Simulation summary

SnP2S7 (No. 41) | r²SCAN+rVV10 | average volume per atom: 25.3 Å^3/atom
SnMo3SiN5 (No. 147), ISPIN = 1 | r²SCAN+rVV10 | average volume per atom: 11.8 Å^3/atom
LaYSiS5 (No. 14) | r²SCAN+rVV10 | average volume per atom: 21.9 Å^3/atom
Mo2Sb3P2 (P1) | r²SCAN+rVV10 | average volume per atom: 21.7 Å^3/atom
Zr10CoPd10Pb9Bi (No. 25) | r2SCAN meta-GGA | average volume per atom: 21.8 Å^3/atom
CO2 (P212121) | optB86b-vdW | average volume per atom: 11.3 Å^3/atom [measured: CO2 (Pa-3): volume 14.82 Å³/atom (150 K, diffraction)]
KTlBiF6 (Pmmm) | r2SCAN meta-GGA | average volume per atom: 16.4 Å^3/atom
Ti2SnO4 (No. 44) | r²SCAN+U+rVV10 | average volume per atom: 13.1 Å^3/atom
CuNi2PtO5 (No. 8) | r²SCAN+U | average volume per atom: 10.6 Å^3/atom
BNO4 (No. 14) | r²SCAN+rVV10 | average volume per atom: 11.8 Å^3/atom
Sr2CoN (No. 140) | DFT (PBEsol) | average volume per atom: 23.7 Å^3/atom
Li2FeF4 (No. 136) | r²SCAN+U | average volume per atom: 12.9 Å^3/atom
BaV2F12 (Fd-3) | r²SCAN0 | average volume per atom: 35.2 Å^3/atom
K2NiAs2 (No. 63) | r²SCAN+rVV10 | average volume per atom: 25.6 Å^3/atom [measured: volume 26.32 Å³/atom (diffraction)]
CuScO (R-3m) | r2SCAN meta-GGA | average volume per atom: 14.2 Å^3/atom
Ba2Mg3O5 (No. 12) | r2SCAN meta-GGA | average volume per atom: 13.9 Å^3/atom
Ba2RuO6 (No. 14) | r2SCAN meta-GGA | average volume per atom: 15.1 Å^3/atom
Ti3CSb (No. 63) | r²SCAN+rVV10 | average volume per atom: 15.1 Å^3/atom
PtOF2 (No. 18) | r²SCAN+rVV10 | average volume per atom: 11.5 Å^3/atom
CaNiScO4 (No. 14) | r²SCAN+U | average volume per atom: 10.8 Å^3/atom
SnOS (No. 87) | r²SCAN+rVV10 | average volume per atom: 17.4 Å^3/atom
Rb3SmSb2 (No. 72), ISPIN = 1 | r²SCAN+rVV10 | average volume per atom: 46.6 Å^3/atom
RhMo2Te4 (No. 2) | r²SCAN+rVV10 | average volume per atom: 25.2 Å^3/atom
TiTa3C (No. 6) | r2SCAN meta-GGA | average volume per atom: 15.2 Å^3/atom